Calculated properties

compound & symmetry & theory & atomic volume [Å^3/atom] & experiment \\
\hline
Tl$_4$S$_3$ & P2$_1$/c, monoclinic & r2SCAN+rVV10 & 27.7 & volume 27.92 Å³/atom (diffraction) \\
AuSbS & P2$_1$3, cubic & DFT (r2SCAN) & 23.0 & - \\
YFe4Si & Cmmm & DFT (r2SCAN) & 14.6 & - \\
Y$_{20}$Si$_{12}$C & P2/m, monoclinic & DFT (r2SCAN) & 24.1 & - \\